DFT results

vdW-DF3-opt2 predicts that KOH (P21/c) has a cell parameter a of 5.571 Å, a lattice parameter b of 3.936 Å, a unit cell dimension c of 7.838 Å and a unit cell parameter beta of 110.92 °. When it is measured, a = 5.947 Å (77 K, neutron powder diffraction, on the paper's own axes).

revPBE gives pyrite-type MnS2 a local spin moment on Mn of 4.10 μ_B. Experiment gives it an ordered moment of 5 μB (for Mn, 4.2 K).

DD-RSH-CAM with spin-orbit coupling gives LiBaB9O15 (R-3c) (with r2SCAN cell and atomic positions) a computed smallest direct gap of 10.35 eV.

revPBE+D3 predicts that InF3 (R-3c) has a cell parameter a of 5.347 Å and a unit cell dimension c of 14.809 Å. In the lab, it shows a = 5.419, c = 14.43 Å (VF3 type).